DFT results

Formula  Symmetry  Theory  V/N [Å³/atom]  observed
orthorhombic Cs3Au3Sb2  Cmce  DFT (r2SCAN)  40.1  -
cubic Cd3As2  Pn-3m  r2SCAN+rVV10  25.6  Cd3As2 (I41/acd): volume 25.36 Å³/atom (100 K, diffraction)